La2Ag2O5 in C2/m, No. 12, (100) biaxial strain, ε = -3% | r2SCAN meta-GGA | lattice parameter along the a axis 13.29 Å | b-axis length 4.124 Å | cell parameter along the c axis 5.071 Å | calculated density 7.193 g/cm3 | mean nearest-neighbour distance 2.152 Å | shortest La–neighbor distance in the first coordination shell 2.397 Å
LaCoSi2 in Cmcm | DFT (PBEsol) | density of states N(E) averaged over approximately EF ± 0.2 eV 0.589 states/eV per atom | spin polarisation in the vicinity of the Fermi level 21.62 % | largest local magnetic moment (spin contribution) 0.416 μB
6H hexagonal perovskite Ba3SrTa2O9 | HSE06 hybrid DFT | V/N 17 A^3/atom; vs expt.: volume 16.35 Å³/atom (diffraction)
FeRuRh10 in C2/m | AM05 (remark: not the ground state; doubtful: it includes the strain energy of another functional's geometry) | enthalpy of formation 0.0 eV atom⁻¹